Calculated properties

## Li$_{7}$TaSe$_{6}$ (R3)
MACE-MPA-0 (machine-learned potential) results
cell volume per atom: 21 Å³/atom

## half-Heusler DyNiSb
r²SCAN results
cell volume per atom: 21 Å³/atom
measured: volume = 20.92 Å³/atom (diffraction)

## hexagonal GaTe
LDA results
cell volume per atom: 29 Å³/atom
measured: GaTe (C2/m): volume = 29.94 Å³/atom (diffraction)

## MnFeNi$_{6}$ (P4/mmm), P = 10 GPa
SevenNet-0 (machine-learned potential) results
cell volume per atom: 11 Å³/atom

## NaInCl$_{4}$ (R$\bar{3}$m), P = 4.5 GPa
PBE+D3(BJ) results
cell volume per atom: 22 Å³/atom

## corundum-type In$_{2}$O$_{3}$, uniaxial strain ∥ [0001]: -1.5%
PET-OMat-S (machine-learned potential) results
cell volume per atom: 13 Å³/atom
measured: unstrained In2O3 (R-3c): volume = 12.61 Å³/atom (diffraction)

## Co$_{2}$NiSi$_{6}$ (P$\bar{3}$m1), P = 6 GPa
GFN1-xTB (tight binding) results
cell volume per atom: 13 Å³/atom

## BaPbTi$_{2}$O$_{6}$ (Amm2)
GGA-PBE results
cell volume per atom: 13 Å³/atom